Compound, Symmetry, Case, Theory, Result, observed
ZrSn₂S₆, -, "substitutional P impurity at the S site (next to 1 Sn and 2 Zr) in a sheet, 16.7% P substitution", SCAN, work function 6.61 eV, -
3R-NbS₂, -, "2D slab, thickness of 2 layers", PBE+D3(BJ), density of states within about 0.2 eV of the Fermi level 0.848 states/eV per atom, -
half-Heusler TiCoSb, F-43m, "neutral Co vacancy, 24-atom cell, from the pure elements", PET-OMat-S (machine-learned potential), formation energy 2.02 eV, -
Y2Mn2O7, Fd-3m, -, PBEsol, lattice constant a 9.856 Å, "a = 9.896 Å (powder, X-ray diffraction)"